r²SCAN predicts that In3AlAs2Sb2 (P3m1) (at 6 GPa) has a lowest Γ-point phonon frequency excluding acoustic modes (imaginary reported as negative) of 15.72 cm-1.
WC gives cadmium selenide (CdSe) (P4_2/mnm) a theoretical energy band gap of 0.59 eV. Experimentally, CdSe (hexagonal, P63mc) has a band gap of 1.74 eV.
HSE06 predicts that ZrAuAl (F-43m) has a theoretical minimum direct band gap of 0.900 eV.
r²SCAN+D3(BJ) predicts that CaAgSeBr (R-3m) (remark: without LO-TO splitting) has a highest Γ-point phonon frequency of 245 cm-1.
SevenNet-l3i5+D3(BJ) (machine-learned potential) gives In4GaP2Sb3 (R3m) an average volume per atom of 29.8 Å3/atom.
LDA predicts that BaAu2 (P6/mmm) has an enthalpy of formation of -0.69 eV/atom.
r²SCAN predicts that CuIn4AlSe8 (P-42m) has an enthalpy of formation of -0.71 eV/atom.
MACE-MPA-0 (machine-learned potential) gives Ta2Nb2AsN3 (Pmm2) (remark: doubtful: it relaxed to a cell whose proportions differ from the given one's by over 8%) a lowest Γ-point phonon frequency excluding acoustic modes (imaginary reported as negative) of 59.12 cm-1.
LDA predicts that L12 MnPt3 (Pm-3m) has a net magnetic moment μ of 1.02 Bohr magnetons per atom. As measured, MnPt3 (Pm-3m) has a saturation moment per atom of 1.01 μB.
PBEsol predicts that Ba3Ti2Te6 (I4/mmm) has a volumetric mass density of 5.562 g cm⁻³, a mean nearest-neighbour (NN) spacing of 2.873 Å, a length of lattice vector a of 5.304 Å, a unit-cell parameter c of 27.03 Å and a d_avg (Te site to first-shell neighbours) of 2.700 Å.
HSE06 gives ordered Ga2Te1.5Se1.5 (P1) (under 4 GPa pressure) a theoretical minimum direct band gap of 1.886 eV.
HSE06+D3 predicts that solid hydrogen peroxide (HO) (P4_12_12) has a lowest Γ-point phonon frequency excluding acoustic modes (imaginary reported as negative) of 90.89 cm-1.